Calculated properties

As3Te2 in R-3m
functional: G₀W₀@r²SCAN
excited-electron lifetime at 2 eV from one-shot GW: 12.4 fs
inelastic mean free path (IMFP) of 2 eV electrons from G₀W₀: 11.0 nm
inelastic mean free path (IMFP) of 5 eV electrons from G₀W₀: 1.9 nm
τh at 2 eV (G₀W₀): 5.5 fs
hot-hole inelastic mean free path λh at 2 eV from one-shot GW: 4.5 nm

LaOS in Cmce
functional: DD-r²SCANH with spin-orbit coupling
calculated Eg: 3.03 eV
experimental value: optical gap = 2.56 eV (the onset of absorption within the sulphur pairs, at an unstated temperature, by diffuse reflectance, on a powder)

MgAu2O4 in I41/a, (211) surface
functional: r²SCAN
work function φ: 6.36 eV

scandium titanium oxide (Sc6Ti2O13) in Amm2, no. 38
functional: LDA
volume per atom: 12.2 Å3/atom

zinc antimonide (ZnSb2) in P2_1/c, no. 14, temperature: 600, bands: hse06, carriers: electrons, doping: 19
functional: perturbation theory (r²SCAN)
electronic dielectric constant supplied to AMSET: 14.0

Ca2NiSbO6 in P-1, no. 2
functional: r²SCAN+U
modulus of rigidity (G): 79 GPa
tensile modulus: 202 GPa

rutile-type osmium(IV) oxide
functional: time-dependent r²SCAN
main EELS peak energy (TDDFT): 31.2 eV

Sr2Rh3Al10Si4 in I4/mmm
functional: r²SCAN
modulus of rigidity (G): 56 GPa
tensile modulus: 142 GPa

HfTa7Fe10Sb8 in R3m
functional: r²SCAN
density: 11.47 g/cc
formation energy ΔEcp relative to the most competing phases: 125 meV/atom
crystal binding energy relative to isolated atoms: 5.04 eV/atom
total DOS at the Fermi energy: 0.39 per eV per atom

bismuth rhodium telluride (BiRhTe) in P2_13, no. 198, temperature: 600, bands: hse06
functional: Boltzmann transport with scattering in proportion to the density of states (r²SCAN's bands fitted to HSE06's, without spin-orbit coupling)
Seebeck coefficient α (no doping, 600 K, 1/τ ∝ DOS): 213 μV/K

C40 VSi2 in P6422, (11-21) surface
functional: GGA-PBEsol
work function φ: 4.47 eV
experimental value: VSi2 (P6222): work function = 3.2 eV (298 K)

SnGe3Si4 in I-42m, no. 121
functional: r²SCAN
net magnetic moment μ: 0.00 μB per atom

CdMoSeO6 in P21212
functional: r²SCAN+rVV10
density: 5.36 g/cc
formation energy ΔEcp relative to the most competing phases: 60 meV/atom
crystal binding energy relative to isolated atoms: 4.53 eV/atom

Li4Bi3 intermetallic in Immm, no. 71
functional: LDA
formation enthalpy: -0.45 eV/atom

HfNb3C4 in P-3m1, (10-12) surface
functional: r²SCAN
work function φ: 4.79 eV

yttrium tantalum nitride (Y4TaN5) in I4/m, no. 87
functional: r²SCAN
formation enthalpy: -1.77 eV/atom